Calculated properties

Q: What does PBE+D3(BJ) give for Br5 Cl1 Cs2 Pb2 (No. 139)?
A: The computed VBM–CBM gap is 1.5 eV.

Experiment gives Mo1 S2 Se2 W1 (alloy, P63/mmc) an optical gap of 1.74 eV (nanostructure, UV-Vis absorbance).
Task: estimate the GLLB-SC result for a 2D form of Mo1 S2 Se2 W1 (No. 8) (2L).
Answer: computed VBM–CBM gap 1.7 eV

Q: What does HSE06 give for the (010) facet of Hf1 S4 Ti1 (No. 65) (12.6 Å thin film)?
A: The computed VBM–CBM gap is 0.6 eV.

In the lab, SnSSe (alloy, P-3m1) shows a band gap of 1.59 eV (nanostructure, diffuse reflectance).
Task: estimate the HSEsol result for a 2D form of Janus SnSSe (4L) (remark: doubtful: the run may have ended in a false, metastable or unconverged electronic or spin state).
Answer: computed VBM–CBM gap 1.2 eV